DFT results

Compound; Symmetry; Case; Functional; Remark; Result; experiment
rhombohedral Cu2SnMoTe6; R3; -; GGA-PBE; -; energy of formation 0.01 eV per atom; -
cubic cadmium(II) telluride; F-43m; uniaxial strain ∥ [001]: +2.4%; GGA-PBEsol; without LO-TO splitting; top optical phonon 143 cm⁻¹; unstrained CdTe (F-43m): highest zone-centre phonon 141 cm⁻¹ (Raman scattering)
AlInO3; P63/mmc; -; LDA; -; calculated band gap 2.50 eV; -
trigonal GeSi7C7Sn; P3m1; uniaxial [0001] strain of +1%, laterally clamped; GGA-PBE; -; density of states within about 0.4 eV of the Fermi level 0.143 states/eV per atom; -
CdIn4As4S; R3m; +0.5% biaxial strain in the (10-10) plane; r²SCAN; -; "lattice constant c 52.76 Å; density 5.331 g/cm³; mean distance to the nearest neighbour 2.605 Å; shortest distance from As to its first shell of neighbours 2.613 Å; longest distance from As to its first shell of neighbours 2.670 Å; strain normal to the (10-10) plane -0.394 %"; -
orthorhombic W3MoSe8; Imm2; -; PBE+D3(BJ); -; volume 19.8 Å³ per atom; -
trigonal yttrium oxide fluoride; -; initialized in the R-3m phase; LDA; -; calculated band gap 4.88 eV; band gap 7.2 eV (powder)
orthorhombic Cu3TaSe2S2; Cmm2; biaxially strained by +1% in the (001) plane; GGA-PBEsol; -; "longest distance from Se to its first shell of neighbours 2.474 Å; strain normal to the (001) plane -0.304 %"; -
Al5GaN6; P31m; -4.5% uniaxial strain along [0001]; GGA-PBEsol; -; calculated band gap 3.59 eV; -
Li7VO6; R3; -; r²SCAN; -; net moment 0.00 μB per atom; -
trigonal KAuBr2; P-3m1; -; optB88-vdW; -; hole mass (harmonic mean over directions) 1.003 m_e; -
CoCuAl2; Cmme; -1.5% biaxial strain in the (001) plane; LDA (VWN); -; density of states within about 0.2 eV of the Fermi level 0.108 states/eV per atom; -
Cd2SSe; Cm; Cm order with 50% unlike pairs; LDA; -; volume 25.9 Å³ per atom; -
C15 ZrMo2; Fd-3m; -; GGA-PBEsol; -; density of states within about 0.2 eV of the Fermi level 0.546 states/eV per atom; -
trigonal PdInSn; P3m1; -; PET-OMat-S (machine-learned potential); -; lowest optical phonon at the zone centre (negative if imaginary) 67.42 cm⁻¹; -
trigonal SnSi3C2Ge2; P3m1; biaxially strained by -2% in the (0001) plane; LDA; -; strain normal to the (0001) plane 0.873 %; -
quartz (silicon(IV) oxide); P3_121; -; HSE06@PBE; -; calculated smallest direct gap 7.838 eV; SiO2 (P42/mnm): optical gap 8.75 eV (single crystal, 290 K, optical absorption threshold)
NbTi3Ge4Si4; C2; -; GGA-PBEsol; -; energy of formation -0.57 eV per atom; -
ThGa2; I41/amd; +0.8% biaxial strain in the (001) plane; MACE-MPA-0 (machine-learned potential); -; volume 22.6 Å³ per atom; unstrained ThGa2 (I41/amd): volume 21.95 Å³/atom (diffraction)
trigonal MgZnO2; P3m1; -; LDA (VWN); doubtful: it includes the strain energy of another functional's geometry; energy relative to the C2/m structure 19.11 meV/atom; -
PdNiSi2; Pmn21; -3.6% biaxial strain in the (010) plane; r²SCAN; -; density of states within about 0.2 eV of the Fermi level 0.267 states/eV per atom; -
trigonal Zn4SSe2Te; P3m1; -; LDA; -; hole mass (harmonic mean over directions) 0.259 m_e; -
PdSeS; P21/c; -; GGA-PBEsol; -; "lattice constant a 5.670 Å; lattice constant b 7.683 Å; lattice constant c 5.575 Å; density 5.947 g/cm³; mean distance to the nearest neighbour 2.278 Å; β of the conventional cell 90.63 °"; -
monoclinic Tl2ZnZrS4; C2/m; +3% equibiaxial strain in (001), other strain components zero; GGA-PBE; -; "hole mass (harmonic mean over directions) 0.667 m_e; energy relative to the unstrained cell 10.71 meV/atom; mean in-plane stress, positive in tension 2.193 GPa"; -
monoclinic Pt3Se2Te4; C2/m; C2/m-ordered, unlike-pair fraction 44%; optB88-vdW; doubtful: it includes the strain energy of another functional's geometry; energy of formation -0.25 eV per atom; -
rhombohedral InBSb2; R3m; -; LDA; -; energy of formation 0.44 eV per atom; -
rhombohedral Zn2SnHfO6; R3; -; GGA-PBE; -; calculated band gap 2.54 eV; -
rutile iridium(IV) oxide; -; biaxially strained by -1.5% in the (001) plane; LAK; -; calculated band gap 0.00 eV; unstrained IrO2 (rutile, P42/mnm): band gap 0 eV (metallic, no gap)
orthorhombic Rb3PtMnO4; Cmcm; -; r²SCAN; -; largest spin moment on one atom 3.590 μB; -
cubic CsPbBr3; Pm-3m; -; HSE; -; calculated band gap 2.12 eV; -
hexagonal molybdenum monophosphide (MoP); P6_3/mmc; -; SCAN; -; density of states within about 0.4 eV of the Fermi level 0.409 states/eV per atom; -
orthorhombic HfZrSi2O8; Pmmm; -; GGA-PBEsol; -; energy of formation -2.90 eV per atom; -